DFT results

Within r2SCAN, Ti₂N (dititanium nitride) (R3̄m) (at 8 GPa) is found to have an electronic density of states near the Fermi level (within about 0.2 eV) of 0.784 states/eV per atom and a mean magnitude of the group velocity on the Fermi surface of 3.121 10⁵ m/s.
Within HSE06, Mo₅Sc (C2/m) (+0.75% biaxial strain in the (001) plane) is found to have an electronic density of states near the Fermi level (within about 0.2 eV) of 0.552 states/eV per atom, an energy difference ΔE with respect to the unstrained lattice of 2.389 meV per atom and an avg. in-plane stress (+ = tension) of 3.076 GPa.
Within WC, Fe₂P (diiron phosphide) (I4/mcm) is found to have an electronic density of states near the Fermi level (within about 0.2 eV) of 0.667 states/eV per atom, a spin polarization near the Fermi level of -34.14 % and a maximum local spin moment of 1.510 μB. Experimentally, Fe2P (P-62m) has an ordered moment of 1.7 μB (single crystal, for Fe, 77 K, polarized neutron diffraction at liquid-nitrogen temperature).
Within optB88-vdW, NiMoTa₂ (P4/mmm) is found to have an electronic density of states near the Fermi level (within about 0.2 eV) of 0.933 states/eV per atom and a mean magnitude of the group velocity on the Fermi surface of 3.318 10⁵ m/s.